{"formula": "orthorhombic ZnAs2", "sg": "Pna21", "case": "fixed ZnP2 cell", "xc": "r2SCAN", "lowest optical-branch frequency at the BZ center (negative for an imaginary mode) [cm-1]": 41.78}
{"formula": "monoclinic MnFe2Pt3", "sg": "P2/m", "xc": "PBEsol", "remark": "not the ground state", "lowest optical-branch frequency at the BZ center (negative for an imaginary mode) [cm-1]": 54.62}
{"formula": "orthorhombic K3F2Br", "sg": "Immm", "case": "uniaxial strain ∥ [100]: +4.5%, transverse dimensions constant", "xc": "SevenNet-0 (machine-learned potential)", "lowest optical-branch frequency at the BZ center (negative for an imaginary mode) [cm-1]": 44.14}
{"formula": "cubic HfPt3", "sg": "Pm-3m", "case": "fixed VPt3 cell", "xc": "BEEF-vdW", "lowest optical-branch frequency at the BZ center (negative for an imaginary mode) [cm-1]": 133.7}
{"formula": "monoclinic C6N4", "sg": "P21/c", "case": "at a pressure of 1 GPa", "xc": "HSE06+D3(BJ)", "lowest optical-branch frequency at the BZ center (negative for an imaginary mode) [cm-1]": 43.21}
{"formula": "Zr3Se4Te2", "sg": "P3m1", "xc": "r²SCAN+D3(BJ)", "lowest optical-branch frequency at the BZ center (negative for an imaginary mode) [cm-1]": 20.17}
{"formula": "monoclinic ordered In0.5Ga0.5As", "sg": "Cm", "case": "-0.75% (001) biaxial strain", "xc": "MACE-MPA-0 (machine-learned potential)", "lowest optical-branch frequency at the BZ center (negative for an imaginary mode) [cm-1]": 44.17}
{"formula": "orthorhombic Ti3Nb3Pt2", "sg": "Pmm2", "xc": "MACE-MPA-0 (machine-learned potential)", "lowest optical-branch frequency at the BZ center (negative for an imaginary mode) [cm-1]": 83.17}
{"formula": "In3Al2As3Sb2", "sg": "R3m", "case": "-1.5% biaxial strain in the (10-10) plane", "xc": "r2SCAN", "lowest optical-branch frequency at the BZ center (negative for an imaginary mode) [cm-1]": 28.10}
{"formula": "trigonal In3Al3Sb2As4", "sg": "P3m1", "case": "-3% biaxial strain parallel to (11-20), zero out-of-plane strain", "xc": "r2SCAN", "lowest optical-branch frequency at the BZ center (negative for an imaginary mode) [cm-1]": 28.74}
{"formula": "MgZnS2", "sg": "I-42d", "case": "+1% uniaxial strain along [110]", "xc": "r2SCAN", "lowest optical-branch frequency at the BZ center (negative for an imaginary mode) [cm-1]": 103.6}
{"formula": "2H-TaS2", "case": "under uniaxial strain of +3% in the [11-20] direction", "xc": "rVV10", "lowest optical-branch frequency at the BZ center (negative for an imaginary mode) [cm-1]": 24.12}
{"formula": "β-Be3N2", "case": "+1.2% (0001) biaxial strain", "xc": "HSE06", "lowest optical-branch frequency at the BZ center (negative for an imaginary mode) [cm-1]": 232.2}
{"formula": "tetragonal Ag2Au", "sg": "I4/mmm", "case": "+3% (001) biaxial strain", "xc": "MACE-MPA-0 (machine-learned potential)", "lowest optical-branch frequency at the BZ center (negative for an imaginary mode) [cm-1]": 78.72}
{"formula": "tetragonal perovskite BaTiO3", "case": "-2.4% biaxial strain parallel to (110), zero out-of-plane strain", "xc": "PBEsol", "lowest optical-branch frequency at the BZ center (negative for an imaginary mode) [cm-1]": 33.69, "average high-frequency dielectric constant": 6.515, "directionally averaged long-wavelength refractive index": 2.552, "measured": "unstrained BaTiO3 (P4mm): electronic permittivity 5.8 (square of refractive index), refractive index 2.365 (at 546 nm)"}
{"formula": "trigonal GaB2P3", "sg": "P3m1", "case": "at a pressure of 8 GPa", "xc": "r2SCAN", "lowest optical-branch frequency at the BZ center (negative for an imaginary mode) [cm-1]": 108.6}
{"formula": "rhombohedral ordered Mg0.2Cd0.2Hg0.6S", "sg": "R3m", "case": "-1.5% (10-10) biaxial strain", "xc": "PBEsol", "lowest optical-branch frequency at the BZ center (negative for an imaginary mode) [cm-1]": 18.49}
{"formula": "trigonal ordered ZrS1.25Te0.75", "sg": "P3m1", "xc": "rVV10", "lowest optical-branch frequency at the BZ center (negative for an imaginary mode) [cm-1]": 14.23}
{"formula": "Ag2CdVS2Te2", "sg": "Fmm2", "xc": "PET-OMat-S (machine-learned potential)", "lowest optical-branch frequency at the BZ center (negative for an imaginary mode) [cm-1]": 38.30}
{"formula": "monoclinic ordered Y2In1.5Ga0.5Se", "sg": "Pm", "case": "under uniaxial strain of +2.4% in the [010] direction", "xc": "PBEsol", "lowest optical-branch frequency at the BZ center (negative for an imaginary mode) [cm-1]": 52.11}
{"formula": "hexagonal CrSi2", "case": "-1% (0001) biaxial strain", "xc": "r2SCAN", "lowest optical-branch frequency at the BZ center (negative for an imaginary mode) [cm-1]": 211.6, "orientation-averaged phonon thermal conductivity at room temperature [W/m·K]": 31.87, "κph(300 K) perpendicular to the c axis [W/m·K]": 30.00, "c-axis lattice thermal conductivity at room temperature [W/m·K]": 35.60, "directionally averaged lattice thermal conductivity at room temperature without isotope scattering [W/m·K]": 34.36, "measured": "unstrained CrSi2 (P6222): thermal conductivity 10.9 W/(m K) (300 K), thermal conductivity 10.5 W/(m K) (single crystal, in the basal plane, 300 K, less the electrons' part), thermal conductivity 14.5 W/(m K) (single crystal, along c, 300 K, less the electrons' part)"}
{"formula": "rhombohedral CaHfSb2", "sg": "R3m", "xc": "AM05", "lowest optical-branch frequency at the BZ center (negative for an imaginary mode) [cm-1]": 106.2}
{"formula": "L12 TiAl3", "sg": "Pm-3m", "xc": "vdW-DF3-opt2", "lowest optical-branch frequency at the BZ center (negative for an imaginary mode) [cm-1]": 254.4}
{"formula": "CdP2", "sg": "Pna21", "xc": "HSE06", "lowest optical-branch frequency at the BZ center (negative for an imaginary mode) [cm-1]": 59.74}